Simulation summary

## spinel MnFe$_{2}$O$_{4}$
r2SCAN meta-GGA results
V/N: 10.8 Å³/atom
lab value: volume = 10.96 Å³/atom (diffraction)

## rutile NiF$_{2}$
HSEsol results
V/N: 10.8 Å³/atom
lab value: volume = 11.11 Å³/atom (diffraction)

## B2 YMg
rev-vdW-DF2 results
V/N: 26.9 Å³/atom
lab value: volume = 27.37 Å³/atom (diffraction)

## α-GeSe (space group Pnma)
revTPSS results
V/N: 22.6 Å³/atom
lab value: volume = 22.57 Å³/atom (diffraction)

## olivine-type Cd$_{2}$GeO$_{4}$ (space group Pnma)
rev-vdW-DF2 results
V/N: 13.9 Å³/atom
lab value: volume = 13.54 Å³/atom (diffraction)

## corundum-type Mg$_{4}$Nb$_{2}$O$_{9}$
RPBE results
V/N: 11.4 Å³/atom
lab value: volume = 10.79 Å³/atom (diffraction)

## Tl$_{4}$CdI$_{6}$ (space group P4/mnc)
B3LYP results
remark: it relaxed far from the starting structure
V/N: 46.1 Å³/atom
lab value: volume = 37.16 Å³/atom (293 K, diffraction)

## Ti$_{2}$Ga (space group P6$_{3}$/mmc)
rVV10 results
V/N: 16.3 Å³/atom
lab value: volume = 16.15 Å³/atom (diffraction)

## SrTa$_{2}$O$_{6}$ (space group Pnma)
DFT (PBE) results
V/N: 13.5 Å³/atom
lab value: volume = 13.12 Å³/atom (diffraction)

## 9R-BaRuO3 (space group R-3m)
HSEsol results
V/N: 13.3 Å³/atom
lab value: volume = 13.78 Å³/atom (diffraction)

## Hf$_{2}$SnC MAX phase
LAK results
V/N: 17.8 Å³/atom

## Ca$_{12}$Al$_{14}$O$_{33}$ (space group I$\bar{4}$)
DFT-LDA results
V/N: 14.0 Å³/atom